Calculations on Mn5Ni (P-62m) with SevenNet-l3i5 (machine-learned potential) yield an E_form of -0.05 eV/atom.
Calculations on Ba7In3O2 (Cmmm) with r2SCAN (remark: without LO-TO splitting) yield a highest Γ-point phonon frequency of 256 cm^-1.
Calculations on an isolated sheet of In2Si2P3Br3 (fixed Al2Si2P3Br3 cell) with mTASK (remark: doubtful) yield a CBM depth below vacuum of 3.33 eV.
With rVV10, we obtain for C32H34N2O2Te2 (P-1) (remark: doubtful) an electron effective mass of 2.85 mₑ.
With HSE06, we obtain for PdAuSn6 (R-3) a computed band-gap energy of 0.00 eV.
In experiments on BaCO3 (Pnma), the volume is 15.23 Å³/atom (diffraction). With CHGNet 0.3.0 (machine-learned potential), we obtain for barium carbonate (BaCO3) (R32) a volume of 17.7 A^3/atom.
With MVS, we obtain for BaPbAu2As2 (P-3m1) (biaxially strained by +0.8% in the (11-20) plane) a DOS within ~0.2 eV of EF of 0.132 states/eV per atom.
Calculations on HfNF (R-3m) with r²SCAN+D3(BJ) yield an electron effective mass of 0.95 mₑ.